revPBE0 predicts that Al₆BAs₇ (R3m) has a theoretical lowest direct band-gap energy E_dir of 1.701 eV.

HSE gives NbGaF₆ (P312) ((0001) biaxial strain, ε∥ = +1.6%, ε⊥ = 0) a theoretical lowest direct band-gap energy E_dir of 4.432 eV.

optB88-vdW gives barium acetylide (C2/c) (keeping the SrC₂ lattice) a theoretical lowest direct band-gap energy E_dir of 1.360 eV.

GGA-PBEsol gives AcZn₂VN₄ (I4̄2m) (under uniaxial strain of +2% in the [001] direction, other dimensions fixed) a theoretical lowest direct band-gap energy E_dir of 1.485 eV.

HISS+SOC gives BaRhO₆I (P312) (under +6.75% shear between [112̄0] and [0001]) a theoretical lowest direct band-gap energy E_dir of 4.456 eV.

GW (G₀W₀@PBE) gives NaLiSrSiO4 (I-4) (-2% biaxial strain in the (001) plane) a theoretical lowest direct band-gap energy E_dir of 7.484 eV.

HSE gives WSnS2Te2 (C2) a theoretical lowest direct band-gap energy E_dir of 1.868 eV and a hole effective mass (harmonic mean over directions) of 0.479 m0.

HSE gives SrCaO₂ (R3̄m) ((112̄0) biaxial strain, ε∥ = -4.5%, ε⊥ = 0) a theoretical lowest direct band-gap energy E_dir of 4.996 eV.

r²SCAN gives CaAl₂C₂ (P3̄m1) a theoretical lowest direct band-gap energy E_dir of 2.212 eV.

HSE predicts that Ag₂CdSiSe₃Te (Cm) ((100) in-plane biaxial strain of -3%) has a theoretical lowest direct band-gap energy E_dir of 1.237 eV, a strain energy Es of 10.84 meV atom⁻¹ and a half-trace of the in-plane stress tensor (compression negative) of -2.050 GPa.

DD-RSH-CAM gives antimony(III) phosphate (Cmcm) a theoretical lowest direct band-gap energy E_dir of 6.513 eV.

GGA-PBEsol gives α-Bi₂SeO₅ (Aem2) a theoretical lowest direct band-gap energy E_dir of 2.911 eV.

r²SCAN0 gives AuCuAl₂Se₄ (I4̄) (under +3.38% shear between [100] and [001]) a theoretical lowest direct band-gap energy E_dir of 2.656 eV.

Experiment gives YTaN2O (alloy, Pnma) a band gap of 2.1 eV (diffuse reflectance). GW (G₀W₀@PBEsol) predicts that YTaN₂O (Pmc2₁) has a theoretical lowest direct band-gap energy E_dir of 2.871 eV.

TPSSh gives MgBe₃Se₃Te (Pmm2) a theoretical lowest direct band-gap energy E_dir of 2.791 eV.

DD-r²SCANH gives CdZn2SSe2 (Cm) (+1% uniaxial strain along [100]) a theoretical lowest direct band-gap energy E_dir of 2.493 eV.

PBE0 predicts that Ag₂ZnGeTe₄ (I4̄) (under +2.4% shear between [100] and [001]) has a theoretical lowest direct band-gap energy E_dir of 1.433 eV.

HSE predicts that MgHgTe2 (I-42d) (at 1 GPa) has a theoretical lowest direct band-gap energy E_dir of 1.671 eV.

DD-RSH-CAM gives Cs2MgI3Cl (Immm) a theoretical lowest direct band-gap energy E_dir of 5.577 eV.

evGW0@r²SCAN gives antimony(III) fluoride (Ama2) (1.5 GPa) a theoretical lowest direct band-gap energy E_dir of 7.811 eV.

r²SCAN gives Rb₄ClBr₃ (Pm3̄m) ([110] axis strained uniaxially by -1.2%) a theoretical lowest direct band-gap energy E_dir of 5.003 eV.

DD-RSH-CAM predicts that ScAlN2 (P-4m2) has a theoretical lowest direct band-gap energy E_dir of 4.814 eV.

Experiment gives unstrained InN (zincblende, F-43m) a band gap of 0.61 eV (direct). HSE12s predicts that InN (F-43m) (-4.5% biaxial strain in the (110) plane) has a theoretical lowest direct band-gap energy E_dir of 0.677 eV, a strain energy Es of 56.74 meV atom⁻¹ and a half-trace of the in-plane stress tensor (compression negative) of -12.70 GPa.

Experiment gives unstrained Si3N4 (γ, spinel, Fd-3m) a band gap of 5.05 eV. r²SCAN+D3(BJ) gives β-silicon nitride (under +2.25% shear between [0001] and [11̄00]) a theoretical lowest direct band-gap energy E_dir of 5.207 eV.

r²SCAN+D4 gives SrCaCdAsSb (Cmc2₁) ([100] axis strained uniaxially by +1%) a theoretical lowest direct band-gap energy E_dir of 0.967 eV.

HISS+SOC predicts that SrAu2O4 (I41/a) has a theoretical lowest direct band-gap energy E_dir of 4.149 eV.

GGA-PBEsol predicts that Ba₂ReH₇ (Cm) ((001) in-plane biaxial strain of +0.8%) has a theoretical lowest direct band-gap energy E_dir of 1.569 eV.

RS-DDH gives RbCsTe (P4/nmm) a theoretical lowest direct band-gap energy E_dir of 2.960 eV.

HSE predicts that lautite (CuAsS) (remark: doubtful) has a theoretical lowest direct band-gap energy E_dir of 0.870 eV.

GW (G₀W₀@HSE06) gives MgZn₃Se₂Te₂ (P3m1) (keeping the CdZn₃Se₂Te₂ lattice) a theoretical lowest direct band-gap energy E_dir of 1.901 eV.

LDA predicts that HfSiGe2O8 (Cmmm) has a theoretical lowest direct band-gap energy E_dir of 2.322 eV.

DD-RSH-CAM predicts that MgHgSn₂P₄ (I4̄) ([001] axis strained uniaxially by -0.8%) has a theoretical lowest direct band-gap energy E_dir of 1.255 eV.